First-principles data

Within PET-MAD-S 1.6 (machine-learned potential), Ba3Hf3Al2 (P-4m2) is found to have an energy of formation of 0.4 eV per atom.
Within DFT-PBEsol, rocksalt SiC (remark: without LO-TO splitting) is found to have a top optical phonon of 422 cm⁻¹. As measured, SiC (3-layer polytype, F-43m) has a highest zone-centre phonon of 795 cm⁻¹ (Raman).
HgBr₂ (P4₂/nmc) was studied in PET-MAD-S 1.6+D3(BJ) (machine-learned potential), where its volume equals 33 Å³ per atom. Experiment gives HgBr2 (Cmc21) a volume of 32.73 Å³/atom (diffraction).
Within PET-OMat-S (machine-learned potential), Ru2Co3Ni3 (P-4m2) is found to have a bulk modulus of 172 GPa.
ordered SrPd₂AsSb₀.₅P₀.₅ (P4mm) (+2.4% biaxial strain parallel to (100)) was studied in rSCAN, where its density of states within about 0.2 eV of the Fermi level equals 0.427 states/eV per atom.
Ti₃SrBa₂O₉ (P4mm) (+1% biaxial strain parallel to (100)) was studied in DFT-PBE, where its lattice constant c equals 12.56 Å, its density equals 5.418 g/cm³, its mean distance to the nearest neighbour equals 2.083 Å, its shortest distance from Sr to its first shell of neighbours equals 2.678 Å, its longest distance from Sr to its first shell of neighbours equals 2.977 Å and its strain normal to the (100) plane equals -0.690 %.
Within DFT-r2SCAN, Bi₂MnLi (P4/nmm) (remark: not the ground state) is found to have a density of states within about 0.2 eV of the Fermi level of 0.604 states/eV per atom, a spin polarisation near the Fermi level of -28.62 % and a largest spin moment on one atom of 3.932 μB.
Within DFT-PBE, a two-dimensional structure of Bi₂Se₃ is found to have an electron affinity of 5.3 eV.
Within PET-OMat-S (machine-learned potential), Re3Mn3In2C2 (P4mm) (remark: not the ground state) is found to have an energy of formation of 0.2 eV per atom.
TiVO4 (Cmmm) was studied in LDA+U, where its largest spin moment on one atom equals 1.016 μB.
Within DFT-PBEsol, Cu₂In (P3̄m1) (at the lattice parameters of AgCu₂) (remark: doubtful) is found to have a mean Fermi velocity of 9.322 10⁵ m/s.
Within r²SCAN+D3(BJ), ordered In₀.₂₅Ga₀.₇₅Se (P3m1) (remark: doubtful: it includes the strain energy of another functional's geometry) is found to have an energy of formation of -0.7 eV per atom.
InPdLu (P6̄2m) (+2% biaxial strain parallel to (0001)) was studied in DFT-PBEsol (remark: doubtful), where its energy relative to the unstrained cell equals 7.134 meV/atom.
Within rev-vdW-DF2, ordered W₀.₅Mo₀.₅Te₂ (P6̄m2) is found to have a mean electron mass of 0.46 electron masses.
Within DFT-PBE, H₄CoO₂BrCl (Cm) (spin-paired calculation) (remark: doubtful) is found to have an energy relative to the ferromagnetic start of 785.9 meV per Co atom.
Within DFT-PBE, Sn₃Ge₂Si (P3m1) is found to have a volume of 29 Å³ per atom.